According to GFN1-xTB (tight binding), NbV4C3 (P63/mmc) (at 5 GPa) has an atomic volume of 9.8 Å^3/atom.

According to PBE, HgPdSi2 (Cmcm, orthorhombic) has an atomic volume of 17.9 Å^3/atom.

At the r2SCAN level, ScZnInO4 (R3m, rhombohedral) (+1.5% equibiaxial strain in (11-20)) shows an atomic volume of 12.9 Å^3/atom.

At the SevenNet-0+D3(BJ) (machine-learned potential) level, Si3CO8 (C2) shows an atomic volume of 11.6 Å^3/atom.

At the GFN1-xTB (tight binding) level, ordered W0.875Mo0.125 (C2/m, monoclinic) shows an atomic volume of 17.2 Å^3/atom.

According to PBEsol, Li4NbO4 (I4/m, tetragonal) (at a pressure of 12 GPa) has an atomic volume of 9.4 Å^3/atom.

According to MACE-MPA-0 (machine-learned potential), 4H-carborundum (initialized in form 1 of P63mc) has an atomic volume of 10.6 Å^3/atom. As measured, SiC (R3m) has a volume of 10.36 Å³/atom (diffraction).

According to PBEsol, Cs2ScAgCl6 (P4/mmm, tetragonal) has an atomic volume of 27.9 Å^3/atom.

At the MACE-MPA-0 (machine-learned potential) level, half-Heusler LuNiSb shows an atomic volume of 20.4 Å^3/atom. Measurements on it find a volume of 20.04 Å³/atom (diffraction).

At the PET-MAD-S 1.6 (machine-learned potential) level, MgPbPAs (R3m, rhombohedral) shows an atomic volume of 27.9 Å^3/atom.

At the SevenNet-l3i5 (machine-learned potential) level, palladium monoselenide (P4_2/m, tetragonal) shows an atomic volume of 20.6 Å^3/atom. Measurements on PdSe (P42/mbc) find a volume of 19.50 Å³/atom (153 K, diffraction).

According to PBE, Cr3Fe2B (P4_132, cubic) has an atomic volume of 10.7 Å^3/atom.

According to SevenNet-l3i5 (machine-learned potential), GaIn2BAs4 (Cm, monoclinic) (at a pressure of 4 GPa) has an atomic volume of 22.0 Å^3/atom.

At the MACE-MPA-0 (machine-learned potential) level, PdNi2Si3 (P4mm, tetragonal) ([100] axis strained uniaxially by -1%) shows an atomic volume of 12.4 Å^3/atom.

According to MEAM (force field), MnFe3 (R-3m) (+0.5% biaxial strain in the (11-20) plane) has an atomic volume of 11.9 Å^3/atom.

According to LDA, PbZnSeTe (R3m, rhombohedral) has an atomic volume of 30.3 Å^3/atom.

According to revPBE, ZrWC2 (P-6m2) (+2% biaxial strain in the (0001) plane) has an atomic volume of 12.3 Å^3/atom.

At the PBE level, LaNi2Sn2 (I4/mmm, tetragonal) shows an atomic volume of 21.2 Å^3/atom.

At the vdW-DF-cx level, Ti2IrCo2Al (Amm2, orthorhombic) (+0.75% equibiaxial strain in (100)) shows an atomic volume of 13.4 Å^3/atom.

According to MACE-MPA-0 (machine-learned potential), Heusler Ni2MnSn (Fm-3m) (-1.6% biaxial strain in the (111) plane) has an atomic volume of 13.7 Å^3/atom. In experiments on unstrained Ni2MnSn (Fm-3m), the volume is 13.91 Å³/atom (diffraction).

According to rigid-ion Morse (force field), zinc metasilicate (R32, rhombohedral) (+1% equibiaxial strain in (0001)) has an atomic volume of 9.1 Å^3/atom. As measured, unstrained ZnSiO3 (C2/c) has a volume of 11.05 Å³/atom (diffraction).

At the r2SCAN level, ScNbH2 (Pmmm) (+2.4% uniaxial strain along [100]) shows an atomic volume of 11.8 Å^3/atom.

According to PBEsol, rhodium monogermanide (Pnma, orthorhombic) ([100] axis strained uniaxially by +2.4%) has an atomic volume of 14.9 Å^3/atom. In the lab, unstrained RhGe (Pnma) shows a volume of 15.01 Å³/atom (diffraction).

At the PBE level, gallium orthotantalate (Cmc2_1, orthorhombic) shows an atomic volume of 13.0 Å^3/atom.

According to PBEsol, ordered InP0.8Sb0.2 (R3m, rhombohedral) (-3% equibiaxial strain in (0001)) has an atomic volume of 26.0 Å^3/atom.

At the PBEsol level, NiAs-type molybdenum mononitride (+0.5% equibiaxial strain in (0001)) shows an atomic volume of 9.9 Å^3/atom. Experimentally, unstrained MoN (P63mc) has a volume of 10.01 Å³/atom (diffraction).

According to MACE-MPA-0 (machine-learned potential), La2Ni2I (P-6m2, hexagonal) (-2.25% equibiaxial strain in (11-20)) has an atomic volume of 26.1 Å^3/atom.

At the PET-OMAD-S (machine-learned potential) level, ordered Al0.25Ga0.75As (P1, triclinic) (Cm-type order, 42% pairs of dissimilar atoms) shows an atomic volume of 22.8 Å^3/atom.

At the PBEsol+D3 level, magnesium difluoride (P-3m1, trigonal) shows an atomic volume of 11.5 Å^3/atom. As measured, MgF2 (P42/mnm) has a volume of 10.88 Å³/atom (diffraction).

According to MACE-MPA-0 (machine-learned potential), FeCoB2 (Pmc2_1, orthorhombic) has an atomic volume of 7.7 Å^3/atom.

At the PET-OMat-S (machine-learned potential) level, SrPbCrNbO6 (F-43m, cubic) (-0.75% equibiaxial strain in (001)) shows an atomic volume of 12.8 Å^3/atom.

According to PW91, Ag4Bi (Ccce, orthorhombic) (at a pressure of 0.5 GPa) has an atomic volume of 22.0 Å^3/atom.